[r2SCAN+rVV10] LaTlLiTe4 (space group P4/nmm): ρ = 6.65 g/cm³, decomposition energy ΔEd (compound minus competing phases) = 12 meV per atom, cohesive energy (E_coh) = 3.62 eV/atom, DOS at EF = 0.28 per eV per atom
[r2SCAN+rVV10] wolframite-type WNiO4: calculated band-gap energy = 2.15 eV [experiment: optical gap 3.0 eV (from a Tauc plot that assumes an indirect gap, at room temperature, by optical absorption, on a platelet of compacted powder)]
[PBEsol] epsilon-FeSi-type NiSi: B0 = 200 GPa [experiment: bulk modulus 161 GPa (powder, diamond anvil cell XRD at room temperature)]
[DD-r2SCANH] wurtzite BeO (space group P63mc): bandgap difference (lowest direct − fundamental, DD-r2SCANH) = 0.00 eV
[r2SCAN] GaTa2N (space group P63/mmc), Os at infinite dilution: osmium heat of solution = 0.98 eV, E_sol(Os) at the solubility limit = 1.82 eV, Os impurity relaxation volume Ω_rel = 1.7 Å3
[the study of a defect (r2SCAN, against HSE06's band edges)] Sn2ZnBeAs4 (space group I-4), N incorporated on the As sublattice: defect formation energy (DFE) with EF at the center of the band gap, under defect-favoring growth conditions = 2.89 eV, ΔHf of the defect at EF = E_VBM + Eg/2 on its energetically preferred site, in its most favorable growth limit = 2.89 eV
[r2SCAN] (120)-oriented GaCsS3 surface (space group P21/c): specific surface energy = 0.17 J/m²
[r2SCAN+rVV10] Ge7IrTe16 (space group I-4): enthalpy of formation = 0.02 eV/atom
[r2SCAN] Fe2CoAl (space group Immm): average volume per atom = 11.8 Å^3/atom
[r2SCAN] Ag2Gd (space group I4/mmm): largest atomic magnetic moment = 7.14 μB, saturation magnetisation μ_0M_s = 0.00 T, absolute value of the spin polarization at EF = 0.00 %, energy gain of the FM state over the most stable alternative spin configuration = -14 meV per magnetic atom
[r2SCAN+rVV10] In4HgTe3 (space group P2/c), neutral In vacancy, μ_In at the In-rich limit: ΔEf = 0.47 eV
[LAK] Cs2Te4O9 (space group I-42d): calculated band-gap energy = 3.34 eV
[HSEsol] Ga2SnTe (space group I-42d): enthalpy of formation = -0.18 eV/atom
[r2SCAN+rVV10] Al15NiSb12As4 (space group R3m): B0 = 61 GPa
[r2SCAN] (130)-oriented Ga7Cu8AsO16 surface (space group C2/m): specific surface energy = 0.73 J/m²
[the study of a defect (r2SCAN+rVV10, against HSE06's band edges)] orthorhombic GeS, P incorporated on the S sublattice: defect formation energy (DFE) with EF at the center of the band gap, under defect-favoring growth conditions = 0.52 eV
[r2SCAN] (011)-oriented PdK2O2 surface (space group Immm): specific surface energy = 0.50 J/m²
[r2SCAN+U+rVV10] Ni2K3O4 (space group Cmcm): enthalpy of formation = -1.31 eV/atom
[r2SCAN] ZrSrO3 (space group Cmcm) (remark: no self-trapped carrier was found): self-trapping energy EST for electrons = 0.00 eV
[r2SCAN] (102)-oriented Sr3Si2 surface (space group P43212): workfunction = 2.42 eV
[r2SCAN] Ga3PdZr3 (space group C2/m): magnetic moment per atom = 0.00 μB/atom
[r2SCAN+rVV10] CuCo3Sc4 (space group P4/mmm): modulus of elasticity in shear = 57 GPa, Young's modulus = 145 GPa
[r2SCAN] (170)-oriented Cd2PdDy surface (space group Cmcm): workfunction = 3.58 eV
[r2SCAN] CoMn (space group R-3m), non-spin-polarized: enthalpy of formation = 0.49 eV/atom